Task: estimate the DFT-PBEsol result for PdGe [P213] (at 5 GPa).
Answer: atomic volume 14.9 Å^3/atom
In experiments on PdGe (Pnma) at ambient pressure, the volume is 15.75 Å³/atom (diffraction).